Calculated properties

formula & symmetry & system & functional & remark & result & expt. \\
\hline
TaSSe & - & two-dimensional structure, εxx = +3%, other strain components zero, x ∥ shortest lattice vector & DFT-PBEsol & without LO-TO splitting & highest phonon wavenumber at q = 0 (without LO–TO splitting) 355 cm⁻¹ & - \\
Cd₆S₅Se & P31m, #157 & - & vdW-DF-cx & - & harmonic average of the effective mass of holes over crystal directions 0.320 mₑ & - \\
LaCoO₃ & Imma, #74 & - & DFT-PBEsol & - & length of lattice vector a 5.324 angstrom; lattice parameter b 7.536 angstrom; cell length c 5.423 angstrom; mass density 7.504 g/cm^3; average nearest-neighbor distance 2.011 angstrom; shortest La nearest-neighbour distance 2.389 angstrom & LaCoO3 (R-3c): density = 7280 kg/m³ (298 K, theoretical density from lattice constants) \\
C₅H₄F₂OS₂ & C2/c, #15 & under biaxial strain of +1.5% in the (100) plane & r2SCAN+rVV10 & - & strain energy per atom 0.516 meV per atom; half-trace of the in-plane stress tensor (compression negative) 0.404 GPa & - \\
RhCo₇ & P6̄m2, #187 & +2.4% (112̄0) biaxial strain, out-of-plane dimension fixed & DFT-r2SCAN & - & average DOS within approximately ±0.2 eV of the Fermi level 0.823 states/eV per atom; spin polarization ratio near the Fermi energy -65.16 %; largest local spin magnetic moment μ_spin 1.982 μ_B; strain energy per atom 18.50 meV per atom; half-trace of the in-plane stress tensor (compression negative) 10.54 GPa & - \\
alpha-Zn₂V₂O₇ & - & 3 GPa & DFT-r2SCAN & - & volume 12.5 Å^3/atom & Zn2V2O7 (C2/m) at ambient pressure: volume = 12.71 Å³/atom (diffraction) \\
TaMoCo₄Al₂ & P4/mmm, #123 & under biaxial strain of -0.75% in the (001) plane & DFT-r2SCAN & - & magnetization M 0.62 μB per atom & - \\
BaNbP₂ & R3̄m, #166 & - & DFT-HSE06 & - & average DOS within approximately ±0.2 eV of the Fermi level 0.508 states/eV per atom; mean Fermi velocity ⟨vF⟩ 4.570 10⁵ m/s; Voigt–Reuss–Hill shear modulus 53.94 GPa; VRH-averaged elastic modulus E 134.7 GPa; elastic tensor component C11 145.0 GPa; elastic tensor component C12 43.84 GPa & - \\
C₆H₅FN₂ & P1̄, #2 & - & HSE06+D3 & - & volume 10.4 Å^3/atom & - \\
Hg₂GeTe₄ & I4̄2m, #121 & - & GW (G0W0@r2SCAN) & - & calculated band gap 1.24 eV & Hg2GeTe4 (I-4): band gap = 0.4 eV (polycrystal, Goldsmid-Sharp estimate from the measured Seebeck maximum) \\
Ba₂CoZnO₂S₂ & P3m1, #156 & at the lattice parameters of Sr₂CoZnO₂S₂ & TPSS & - & magnetization M 0.38 μB per atom & - \\
TiNiZn₅ & P4/mmm, #123 & under biaxial strain of +1.6% in the (001) plane & DFT-r2SCAN & - & strain along the (001) plane normal -2.357 % & - \\